Simulation summary

Within PET-OMAD-S (machine-learned potential), trigonal Mg2SrS3 in No. 164 is found to have a bulk elastic modulus of 66 GPa.

rhombohedral GaS in No. 166 (+0.75% [11-20]/[0001] shear strain) was studied in DD-RSH-CAM, where its computed electronic band gap equals 2.9 eV. Measurements on GaS (3-layer polytype, R-3m) find a band gap of 2.55 eV (film, room-temperature photoluminescence).

Within DFT-r2SCAN, rhombohedral TaWMoAs3 in No. 146 is found to have a density of states N(E) averaged over approximately EF ± 0.2 eV of 0.570 states/eV per atom.

trigonal ordered Hg0.25Cd0.75S0.5Te0.5 in No. 156 was studied in DFT (LDA), where its ΔEf equals -0.4 eV atom⁻¹.

Sr2Ni3AuZn4 in Amm2 was studied in MACE-MPA-0 (machine-learned potential), where its atomic volume equals 19 Å^3/atom.

monoclinic ordered Mg0.5Hg0.5S in No. 12 was studied in MACE-MPA-0 (machine-learned potential), where its bulk elastic modulus equals 34 GPa.

wurtzite BeTe in No. 186 (ε_biax = -0.75% in the (11-20) plane) was studied in vdW-DF3-opt1, where its strain energy equals 1.248 meV atom⁻¹ and its average in-plane normal stress (+ tensile, − compressive) equals -1.052 GPa.

Within r2SCAN+SOC, BaSrMgMoO6 in F-43m (at 10 GPa) is found to have an atomic volume of 12 Å^3/atom.

Bi4Sb2S3 in P-3m1 was studied in DSH+SOC (remark: doubtful: the gap is so narrow that the bands may be crossed or inverted), where its computed electronic band gap equals 0.1 eV.

Within PBEsol+D3, tetragonal Li2TlGaTe4 in No. 82 is found to have an atomic volume of 30 Å^3/atom.

Within SOGGA, tetragonal CoPtSi4 in No. 123 is found to have a highest Γ-point phonon frequency of the simulation cell of 452.1 cm⁻¹.

rhombohedral VTa4 in No. 166 was studied in PET-OMAD-S (machine-learned potential) (remark: without LO-TO splitting), where its highest optical phonon frequency at Γ equals 186 cm⁻¹.

Within DFT-PBEsol, orthorhombic Ru2CuNi in No. 25 is found to have an atomic volume of 12 Å^3/atom.

Within DFT-PBEsol, monoclinic Nb5Ga in No. 10 (+1.5% uniaxial strain parallel to [100]) (remark: doubtful: it relaxed to a cell whose proportions differ from the given one's by over 8%) is found to have an atomic volume of 17 Å^3/atom.

rhombohedral NbV2C2 in No. 166 was studied in DFT (LDA), where its ΔEf equals -0.6 eV atom⁻¹.

Within DFT-PBEsol, tetragonal CaWS4 in No. 88 is found to have an atomic volume of 23 Å^3/atom.